## PtNi₃ (space group C2/m, no. 12), -1% uniaxial strain along [010]
SevenNet-0 (machine-learned potential) results
elastic strain energy: 0.969 meV/atom
uniaxial normal stress (compression negative): -2.652 GPa

## pyrochlore AgSbO₃
PBE results
remark: doubtful: the gap is so narrow that the bands may be crossed or inverted
theoretical minimum direct band gap: 0.104 eV
experiment: band gap 2.3 eV (powder, spectroscopic ellipsometry)

## L12 Cu3Ag (space group Pm-3m), +2% biaxial strain in the (001) plane, other dimensions held
PET-OMat-S (machine-learned potential) results
elastic strain energy: 7.880 meV/atom
avg. in-plane stress (+ = tension): 4.588 GPa

## ZrPtNi₂Si₄ (space group Pm, no. 6), +4.5% shear strain between [010] and [001]
optB88-vdW results
mean density of states in a window of roughly ±0.2 eV centred on EF: 0.392 states/eV per atom

## HfGe₂Si₃N₈ (space group Pm, no. 6), +1.6% biaxial strain in the (100) plane
r²SCAN results
average electron effective mass: 0.41 m_0

## MgLu₂Ta (space group Fm-3m, no. 225)
r2SCAN+rVV10 results
atomic volume: 23 A^3/atom

## VSn₂ (space group Fddd, no. 70)
LDA results
mean density of states in a window of roughly ±0.4 eV centred on EF: 0.688 states/eV per atom

## ZrSn3S8, sheet, +1.5% uniaxial strain in its plane, at right angles to a shortest lattice vector
PBE0@PBE results
theoretical minimum direct band gap: 2.781 eV

## Sn2BiNbO6 (space group Pmm2)
r2SCAN+rVV10 results
atomic volume: 16 A^3/atom

## ordered InP₀.₂As₀.₈ (space group R3m, no. 160)
PET-MAD-S 1.6 (machine-learned potential) results
atomic volume: 28 A^3/atom

## cubic SrRuO₃
revPBE results
N(EF): 0.531 states/eV per atom
degree of spin polarisation around EF: 5.56 %
largest local spin magnetic moment μ_spin: 1.001 μ_B
experiment: SrRuO3 (Pnma): ordered moment 1.4 μB (for Ru, neutron powder diffraction)

## ordered PbS₀.₅Se₀.₅ (space group P4/mmm, no. 123)
PBEsol+SOC results
atomic volume: 27 A^3/atom